DFT results

crystal & space group & case & observed & functional & remark & result \\
\hline
MnSiN$_{2}$ & Pna2$_{1}$ & +0.5% (010) biaxial strain & - & PET-OMat-S (machine-learned potential) & - & E$_{strain}$ 0.507 meV atom⁻¹; ⟨σ$_{∥}$⟩ (tension positive) 1.480 GPa \\
GaB$_{5}$P$_{6}$ & P31m & - & - & DFT-PBEsol & - & calculated energy gap 0.84 eV \\
AgLi3H8N4 & I-4 & -1.5% biaxial strain in the (001) plane & - & DFT-PBEsol & - & atomic volume 8.1 A^3/atom \\
Pb$_{3}$ZrTi$_{2}$O$_{9}$ & Pm & +1% (010) biaxial strain & - & DFT-PBEsol & - & atomic volume 13.3 A^3/atom \\
Cu$_{2}$AlGaO$_{4}$ & Imm2 & - & CuAl0.5Ga0.5O2 (alloy, R-3m): band gap = 2.84 eV (optical absorption) & r2SCAN+D4 & - & calculated energy gap 1.80 eV \\
Ti$_{2}$NbVS$_{8}$ & Pmmm & - & - & AM05 & - & mean density of states in a window of roughly ±0.4 eV centred on E$_{F}$ 0.479 states/eV per atom; highest spin moment of any atom 0.001 Bohr magnetons \\
Ga2NAs & P3m1 & - & - & SCAN & - & mean density of states in a window of roughly ±0.2 eV centred on E$_{F}$ 0.121 states/eV per atom \\
Li3Fe3NbO8 & R-3m & -0.75% uniaxial strain along [0001] & - & DFT-PBE & doubtful & mean density of states in a window of roughly ±0.4 eV centred on E$_{F}$ 0.329 states/eV per atom; degree of spin polarisation around E$_{F}$ -76.42 % \\